Calculated properties

We ran DFT (PBE) on the (110) surface of diamond-cubic Ge [Fd-3m] (6.0 Å film, hydrogen-capped) and found that its electron affinity is 3.5 eV.
When 4H-zinc sulfide(11-20) surface (9.6-Å-thick slab) is calculated with DFT (PBE), the electron affinity is 3.7 eV. In the lab, ZnS (phase not stated) shows an electron affinity of 3.8 eV.
We ran optB88-vdW on TiSSe [P3m1] and found that its density of states within about 0.2 eV of the Fermi level is 0.259 states/eV per atom.
When ordered W0.5Mo0.5Si2(0 1 0) surface [Cmmm] (15.6-Å-thick slab) is calculated with DFT (PBE), the work function is 4.5 eV.
We ran DFT (PBE) on Li4GeSiS6(0 1 0) surface [Cm] (11.8-Å-thick slab) and found that its calculated smallest direct gap is 2.494 eV.
We ran HSE06@PBE on CsCNS(1 0 0) surface [Pnma] (4.0-Å-thick slab) and found that its ionization energy is 6.6 eV.
When CoNiGeSi(0 1 0) surface [Pmn21] (10.5-Å-thick slab) is calculated with optB86b-vdW (remark: doubtful: it includes the strain energy of another functional's geometry), the surface energy is 2.3 J/m2.
When an atomically thin sheet of 2H-tungsten ditelluride [P63/mmc] (number of layers: 1) is calculated with optB88-vdW, the cleavage energy is 0.4 J/m2.
When VW3Si8(0 1 0) surface [Immm] (7.9-Å-thick slab) is calculated with DFT (PBE), the surface energy is 2.4 J/m2.
We ran DFT (PBE) on ordered Hf0.5Ti0.5Si2 [F222] and found that its lattice constant a is 4.940 Å, its lattice constant b is 8.472 Å, its lattice constant c is 8.750 Å, its density is 6.142 g/cm³, its mean distance to the nearest neighbour is 2.594 Å and its shortest distance between two atoms is 2.577 Å.
We ran DFT (PBE) on Ge2N2O [Cmc21] and found that its volume is 14 Å³/atom. When Ge2N2O (Cmc21) is measured, the volume is 13.68 Å³/atom (diffraction).
When cubic CuTi2S4 is calculated with DFT (PBEsol), the formation energy is -1.2 eV/atom.